How well do first-principles methods describe Ce4Si2O7S3 (I41/amd)?

### Volume
| source | value | notes |
|---|---|---|
| lab | 16.16 Å³/atom | 298 K, diffraction |
| DFT (r2SCAN) | 16.25 Å³/atom | calculated |